Simulation summary

ordered Hf₂In₀.₅Ga₀.₅ (space group C2/m, No. 12) / r²SCAN / formation energy: -0.28 eV per atom
Rh1 Ti3 (space group Pm3̄n, No. 223) / HISS / volume: 15.4 Å³ per atom
Y3GaSe2 (space group Immm), -2% biaxial strain in the (001) plane / MS-B86bl / density of states within about 0.2 eV of the Fermi level: 0.200 states/eV per atom
1T-VTe₂, -4.5% (0001) biaxial strain, out-of-plane dimension fixed / LDA / calculated band gap: 0.00 eV
Nb1 Ni2 Ti1 Zn2 (space group P3̄m1, No. 164), uniaxial strain ∥ [11̄00]: +2%, transverse dimensions constant / PET-OMat-S (machine-learned potential) (remark: without LO-TO splitting) / highest zone-center phonon frequency: 309 cm⁻¹
CdAl2SnO6 (space group P-3m1) / rVV10 (remark: without LO-TO splitting) / highest zone-center phonon frequency: 829 cm⁻¹
Al4 Cu1 Rh3 (space group Pmmm, No. 47) / WC / density of states within about 0.2 eV of the Fermi level: 0.392 states/eV per atom
Ga2 Ge1 Mg1 N4 (space group Pmm2, No. 25) / r²SCAN / lattice constant a: 3.183 Å / lattice constant b: 6.480 Å / lattice constant c: 4.507 Å / density: 5.223 g/cm³ / mean distance to the nearest neighbour: 1.884 Å
wurtzite MgTe / r²SCAN / volume: 33.7 Å³ per atom [measured: volume 32.42 Å³/atom (diffraction)]
Ge1 Ni8 Sn1 Y2 (space group Immm, No. 71) / HSE / volume: 14.4 Å³ per atom
Br1 F2 K3 (space group Immm, No. 71), +4.5% [100] uniaxial strain / DD-r2SCANH / calculated band gap: 8.42 eV
Au1 O2 Sr1 (space group C2/m, No. 12) / GGA-PBEsol / mean electronic relative permittivity: 6.487 / long-wavelength refractive index (mean over directions): 2.547
Co2 Ge1 Ti1 (space group Fm3̄m, No. 225), under biaxial strain of +2% in the (110) plane / vdW-DF-cx / calculated band gap: 0.00 eV
C49 ZrSi₂ / LDA / volume: 16.0 Å³ per atom [measured: volume 16.71 Å³/atom (diffraction)]
C54 RuAl₂, under biaxial strain of -3% in the (001) plane / PBEsol+DMFT / largest lasting moment of a d shell in the paramagnet: 0.037 μB / largest instantaneous moment of a d shell: 1.386 μB
Cd4HgS4Te (space group Imm2), +2% biaxial strain in the (001) plane / GGA-PBEsol / volume: 26.8 Å³ per atom
As1 Ca1 Mg1 Sb1 Sr1 (space group Cmc2₁, No. 36) / PET-OMat-S (machine-learned potential) / shear modulus (Hill average): 22.30 GPa / Young's modulus (Hill average): 55.41 GPa / Poisson's ratio (Hill average): 0.242 / longitudinal speed of sound in a polycrystal: 4.119 km/s / transverse speed of sound in a polycrystal: 2.401 km/s / elastic Debye temperature: 255.4 K
ordered ZrIn₀.₅Al₀.₅ (space group P4/mmm, No. 123) / HSE (remark: without LO-TO splitting) / highest zone-center phonon frequency: 304 cm⁻¹
La2 Ni2 Sn1 (space group Immm, No. 71), in the unit cell of La₂Pd₂Sn / r²SCAN / density of states within about 0.2 eV of the Fermi level: 0.494 states/eV per atom / Drude plasma energy (mean over directions): 2.520 eV / resistivity times mean free path, ρλ (mean over directions): 33.88 10⁻¹⁶ Ω m²
Al6 Cu1 Ir2 (space group P3̄m1, No. 164) / PET-OMAD-S (machine-learned potential) / shear modulus (Hill average): 39.19 GPa / Young's modulus (Hill average): 105.2 GPa / elastic constant C11: 161.2 GPa / elastic constant C12: 83.29 GPa / elastic constant C13: 84.28 GPa / elastic constant C33: 180.0 GPa
Hf2 In1 Zn1 (space group P4/mmm, No. 123) / r²SCAN / resistivity at 300 K: 41.8 μΩ cm
kesterite-type Cu₂ZnSnSe₄, under biaxial strain of +2% in the (001) plane / r²SCAN (remark: without LO-TO splitting) / highest zone-center phonon frequency: 219 cm⁻¹ [measured: unstrained Cu2ZnSnSe4 (I-4): highest zone-centre phonon 236 cm⁻¹ (powder, Raman)]
Ca2MgTe2S (space group Immm) / LDA / volume: 25.9 Å³ per atom
SrCu2SiS4 (space group I-42m) / WC / hole mass (harmonic mean over directions): 0.588 m_e